First-principles data

Crystal  Space group  Case  Theory  Remark  Result  expt.
monoclinic ordered Ga0.5Al0.5N  Cm, No. 8  -  HSE06@PBE  -  calculated max. energy gap near EF 4.287 eV; calculated energy of the lowest unoccupied state relative to the highest occupied state 4.287 eV  -
theta-Al2O3  C2/m  Ga substituting for Al (4-fold site), 1 in 16  HSE06@PBE  -  calculated max. energy gap near EF 6.021 eV; calculated energy of the lowest unoccupied state relative to the highest occupied state 6.021 eV  undoped Al2O3 (θ, C2/m): band gap = 7.4 eV
β-Si3N4  P63/m, No. 176  neutral Si vacancy, supercell size: 42 atoms  hybrid DFT (HSE06)  -  calculated max. energy gap near EF 3.803 eV; calculated energy of the lowest unoccupied state relative to the highest occupied state 0.457 eV; net μ_spin per cell 4 Bohr magnetons; maximum site-projected spin moment 0.842 Bohr magnetons  undoped Si3N4 (amorphous): band gap = 5.0 eV (approximate value)
beta-InSe  -  Ge incorporated on the In sublattice, 1-in-16 doping, with -4.5% equibiaxial strain parallel to (0001)  HSE03  -  calculated max. energy gap near EF 0.759 eV; calculated energy of the lowest unoccupied state relative to the highest occupied state 0.000 eV  InSe (P63/mmc): band gap = 1.34 eV (as the energy of the lowest free exciton, at 17 K, by optical absorption, on a single crystal)
monoclinic SnZnCs6S6  Cm, No. 8  P incorporated on the S sublattice (site 2 of 4), substituted fraction x = 1/12  HSE06@PBE  -  calculated max. energy gap near EF 1.614 eV; calculated energy of the lowest unoccupied state relative to the highest occupied state 1.040 eV; net μ_spin per cell 1 Bohr magnetons; maximum site-projected spin moment 0.244 Bohr magnetons  -
monoclinic ordered Mg0.4Zn0.6S  Cm, No. 8  Se incorporated on the S sublattice (site 1 of 5), substituted fraction x = 1/15  HSE06@PBE  -  calculated max. energy gap near EF 3.437 eV; calculated energy of the lowest unoccupied state relative to the highest occupied state 3.437 eV  -
trigonal AlGa5N6  P3m1, No. 156  O incorporated on the N sublattice (site 3 of 6), 5.56% O doping  DFT (PBEsol)  -  calculated max. energy gap near EF 1.620 eV; calculated energy of the lowest unoccupied state relative to the highest occupied state 0.000 eV  -
InScGaAlO6  R3  Pb substituting for In, 1 in 4  DFT (PBEsol)  -  calculated max. energy gap near EF 1.603 eV; calculated energy of the lowest unoccupied state relative to the highest occupied state 0.000 eV  -
Sb2S3  R-3m  under -0.5% of biaxial strain in the (0001) plane  MS2  -  calculated max. energy gap near EF 0.305 eV; calculated energy of the lowest unoccupied state relative to the highest occupied state 0.305 eV  unstrained Sb2S3 (Pnma): band gap = 1.7 eV (0 K)
rhombohedral ZnCdMg2S4  R3m, No. 160  P incorporated on the S sublattice (next to 1 Mg and 3 Zn), substituted fraction x = 1/16  HSEsol  doubtful  calculated max. energy gap near EF 1.604 eV; net μ_spin per cell 1 Bohr magnetons; maximum site-projected spin moment 0.311 Bohr magnetons  -
hexagonal ScGa2N3  P63mc, No. 186  C incorporated on the N sublattice (next to 3 Ga and 1 Sc), substituted fraction x = 1/24  DFT (PBE)  -  calculated max. energy gap near EF 1.236 eV; calculated energy of the lowest unoccupied state relative to the highest occupied state 0.169 eV  -
hexagonal ZnKP  P63/mmc, No. 194  neutral Zn self-interstitial, (0001)-oriented, in-plane biaxial strain of -1%, supercell size 24 atoms  HSE06@PBE  -  calculated max. energy gap near EF 1.281 eV; calculated energy of the lowest unoccupied state relative to the highest occupied state 1.281 eV  -